First-principles data

formula, space group, case, functional, remark, computed bandgap [eV], measured
lanthanum platinum bismuthide, P-6m2, pressure: 2 GPa, DFT (r2SCAN), -, 0.00, -
Ba3Pb2O7, I4/mmm, -, hybrid DFT (HSE06), -, 1.21, -
wurtzite indium monophosphide, -, -, DFT (LDA), -, 0.57, "InP (P63mc): band gap 1.42 eV (nanostructure, 300 K, photoluminescence)"
trizirconium tetranitride, I-43d, -, PBE0@PBE, -, 3.42, "Zr3N4 (cubic (c-Zr3N4), I-43d): band gap 1.6 eV"
dicobalt germanide, P63/mmc, pressure: 16 GPa, PW91, -, 0.00, "Co2Ge (hexagonal, P63/mmc) at ambient pressure: band gap 0 eV (metallic, no gap)"
KLiTa2O6, R32, -, DFT (PBEsol), -, 2.60, -
Mn-Fe compound MnFe3, Pm-3m, -, DFT (LDA), doubtful, 0.00, -
AsCl2KTi, P-6m2, -, DFT (PBE), doubtful: the gap is so narrow that the bands may be crossed or inverted, 0.04, -
ordered Sc0.75In0.25N, C2/m, -, DFT (LDA), -, 0.88, -
Bi2SeTe2, R3m, -, GW (G0W0@PBEsol), -, 0.61, "Bi2SeTe2 (R-3m): band gap 0.29 eV (maximum of Bi2Te3-Bi2Se3 alloy series, near this composition)"
cesium calcium tribromide, P63/mmc, -, revPBE+D3(BJ), -, 4.32, -
α-quartz silicon(IV) oxide, P3221, "(0001) biaxial strain, ε = -0.5%", HSE06@PBE, -, 7.56, "SiO2 (P3221): optical gap 8.5 eV (the onset of absorption, not the exciton's peak, at 80 K, by optical absorption, on a single crystal)"
BaClSb, Cc, +0.5% strain applied along the [010] axis, GLLB-SC, -, 0.74, -
β-NaFeO2-type magnesium silicon nitride, -, -, PBE0@PBE, -, 6.19, band gap 5.6 eV (X-ray emission and absorption)
GeO6SiZr, P2, using the TiGeSiO6 cell parameters, hybrid DFT (HSE06), -, 6.54, -
half-Heusler MnPtSn, F-43m, -, DFT (PBEsol), -, 0.00, -
Pt3Zn3As2, Pmm2, -, DFT (PBEsol), -, 0.00, -
yttrium aluminum nitride (Y3AlN4), P-43m, -, PBE0, -, 2.42, -
silver copper oxide (AgCu3O2), R-3m, pressure: 16 GPa, B3LYP, -, 2.21, -
NiBi2, C2/m, -1.6% biaxial strain in the (001) plane, DFT (PBE), -, 0.00, -
Al4As3N, P-43m, -, optB86b-vdW, -, 0.00, -
manganese zinc selenide (MnZnSe2), P3m1, "(11-20) biaxial strain, ε = -2.4%", BLYP, doubtful: the gap is so narrow that the bands may be crossed or inverted, 0.12, -
YAlAs2, P4/mmm, -, r2SCAN+rVV10, -, 0.00, -
2H-CuInO2, P63/mmc, -1% biaxial strain in the (0001) plane, HSEsol, -, 1.71, -
GeO6Si2, C2, -, HSE03, -, 6.50, -
AlBN2, P-4m2, -, HSE06@PBE, -, 4.44, -
titanium platinum silicide (TiPtSi), F-43m, -1% strain applied along the [001] axis, GW (G0W0@PBEsol), -, 1.23, -
magnesium germanium diphosphide, R-3m, -, hybrid DFT (HSE06), -, 0.00, "MgGeP2 (sphalerite, F-43m): band gap 2.0 eV"
Y-Pd-Pb compound Y2Pd2Pb, P4/mbm, -, DFT (r2SCAN), -, 0.00, -
platinum mercury antimonide (PtHgSb3), I4mm, -, DFT (LDA), -, 0.00, -
chromium sesquioxide, R-3c, "(0001) biaxial strain, ε = +1%", LAK, -, 2.84, unstrained Cr2O3 (R-3c): band gap 3.3 eV (mostly optical)
potassium tin arsenide (K5SnAs3), P21/c, "ε_biax = +1% in the (001) plane, all other strains zero", DFT (PBEsol), -, 0.55, -